Computed values

Task: estimate the r²SCAN+rVV10 result for In2Se3 in No. 167.
Answer: interband absorption onset energy 0.31 eV, total solar absorptance of an opaque surface 67 %, luminous transmittance of a 10 nm thick film 48 %, hyperbolic bandwidth 0.00 eV and average interband ε₂ between 800 and 2500 nm 1.7

Task: estimate the r²SCAN+rVV10 result for LiBeBr3 in No. 11.
Answer: effective mass of electrons 0.51 m_0

In experiments on Cs3CoCl5 (I4/mcm), the ordered moment is 3.2 μB (tetragonal, for Co, neutron diffraction).
Task: estimate the r²SCAN+U+rVV10 result for Cs3CoCl5 in No. 140.
Answer: local magnetic moment on Co 2.57 μ_B

Q: What does DFT-r2SCAN give for Ca2Pd3Ga4Sn in No. 115?
A: The EFG V_zz (Ca) is 1.62 ×10²¹ V/m², the asymmetry parameter η of the Ca EFG tensor is 0.23, the Ca NQCC (absolute value) is 1.60 MHz, the frequency of the uppermost Ca NQR line is 0.340 MHz, the EFG V_zz (Sn) is -6.84 ×10²¹ V/m² and the asymmetry parameter η of the Sn EFG tensor is 0.00.

Task: estimate the DFT-r2SCAN result for Mg4HfZn5 in No. 123.
Answer: ratio of absorption cross-section to particle volume for a small sphere suspended in water at wavelengths of 400 to 700 nm 11 μm²/μm³ and ratio of absorption cross-section to particle volume for a small sphere suspended in water at wavelengths of 700 to 1350 nm 2.2 μm²/μm³

Task: estimate the DFT-HSE06 result for SbP in No. 5.
Answer: calculated band-gap energy 0.00 eV

Task: estimate the DFT-HSE06 result for Li2HgBr4 in No. 82.
Answer: calculated band-gap energy 3.60 eV

Q: What does r²SCAN+SOC give for LaI3 in No. 63?
A: The spin-orbit-induced spin splitting in the valence band is 0.00 meV, the coefficient α of the SOC-induced valence-band spin splitting is 0.00 eV Å, the spin-orbit-induced spin splitting in the conduction band is 0.00 meV and the spin-splitting parameter α of the conduction band is 0.00 eV Å.

Q: What does DFT-r2SCAN give for BaCuB2O5 in No. 5?
A: The 2p-projected electron count per O site in the occupied bands is 5.1 and the O 2p-band center vs. VBM (occupied states) is -3.62 eV.

Q: What does DFT-r2SCAN give for Ag3RuCl2F6 in C2/m?
A: The average Ag Bader charge is 0.74 e, the average Ru Bader charge is 2.43 e, the average Cl Bader charge is -0.52 e and the average F Bader charge is -0.60 e.

Q: What does DFT-r2SCAN give for Ca3Ni4Si4N3 in I4/mmm?
A: The imaginary dielectric function ε_2 (interband only) at 0.5 eV is 68, the imaginary dielectric function ε_2 (interband only) at 0.75 eV is 30, the imaginary dielectric function ε_2 (interband only) at 1 eV is 16, the imaginary dielectric function ε_2 (interband only) at 1.25 eV is 15, the imaginary dielectric function ε_2 (interband only) at 1.5 eV is 8.6 and the imaginary dielectric function ε_2 (interband only) at 2 eV is 6.8.

Q: What does DFT-r2SCAN give for La2NiCuCd4 in No. 38?
A: The 5d-projected local density of states at the Fermi level per eV per lanthanum atom is 0.64, the 4f-projected local density of states at the Fermi level per eV per lanthanum atom is 0.077, the 3d-projected local density of states at the Fermi level per eV per nickel atom is 0.30, the 3d-projected local density of states at the Fermi level per eV per copper atom is 0.040 and the 4d-projected local density of states at the Fermi level per eV per cadmium atom is 0.007.

Q: What does r²SCAN+rVV10 give for C8H6F3N5O2 in P-1?
A: The m* of holes at 5° from the a-axis is 2.5 m_0 and the m_h* (10° from b) is 13 m_0.

Task: estimate the r²SCAN+rVV10 result for CaCl2·4H2O in P-1.
Answer: electron effective mass for density of states calculations 0.44 m_0, effective DOS N_c (T = 300 K) 7.4e+18 cm⁻³, ΔE to next CB 1.35 eV, hole eff. mass 4.0 m_0, valence-band density-of-states effective mass 6.3 m_0 and VB effective density of states at 300 K 4e+20 cm⁻³

Q: What does DFT-r2SCAN give for CuScSe2 in No. 12?
A: The energy separation between the two highest valence bands is 0.04 eV.

Q: What does DFT-r2SCAN give for ScZnGe2 in No. 139?
A: The single-crystal elastic constant C11 is 168 GPa, the single-crystal elastic constant C12 is 48.6 GPa, the single-crystal elastic constant C13 is 62.1 GPa, the single-crystal elastic constant C33 is 111 GPa, the single-crystal elastic constant C44 is 45.0 GPa and the single-crystal elastic constant C66 is 62.0 GPa.

Q: What does DFT-r2SCAN give for TbRu3B2 in No. 191?
A: The imaginary dielectric function ε_2 (interband only) at 3 eV is 15 and the imaginary dielectric function ε_2 (interband only) at 5 eV is 7.7.

Q: What does DFT-HSE06 give for YNb3S6 in No. 193?
A: The calculated minimum direct energy gap is 1.43 eV and the calculated E_g (with SOC) is 0.85 eV.

Experiment gives GeP (C2/m) a band gap of 0.9 eV.
Task: estimate the DFT-HSE06 result for GeP in R3m.
Answer: calculated minimum direct energy gap 1.73 eV, calculated E_g (with SOC) 0.43 eV and calculated minimum direct band gap with spin-orbit coupling 1.73 eV

Task: estimate the DFT-r2SCAN result for Er4Ni13C4 in No. 65.
Answer: formation enthalpy -0.37 eV per atom

Q: What does r²SCAN shifted to the HSE06 gap give for PdV2O6 in No. 15?
A: The refractive index in the long-wavelength limit is 2.37, the electronic contribution to the dielectric constant is 5.62, the real part of the complex refractive index at 589 nm is 2.58, the birefringence Δn at long wavelengths is 0.408, the birefringence (λ = 589 nm) is 0.536 and the direct absorption edge (α = 1 μm⁻¹) is 2.57 eV.

Task: estimate the DFT-HSE06 result for CsTl2ZnBr5 in No. 140.
Answer: calculated band-gap energy 3.99 eV

Task: estimate the DFT-r2SCAN result for Sr4Pt2Cu in No. 166.
Answer: optical reflectivity R at 450 nm 45 %, optical reflectivity R at 550 nm 49 %, optical reflectivity R at 633 nm 40 % and optical reflectivity R at 650 nm 39 %

Q: What does DFT-r2SCAN give for Sc6CuP2 in No. 189?
A: The free-carrier plasma frequency is 2.32 eV, the rms band velocity at the Fermi level is 2.73 ×10⁵ m/s, the resistivity–mean free path product (ρλ) is 25.7 ×10⁻¹⁶ Ω m², the smallest principal plasma frequency is 1.72 eV, the highest plasma frequency ω_p in any direction is 3.19 eV and the best-axis ρλ is 13.8 ×10⁻¹⁶ Ω m².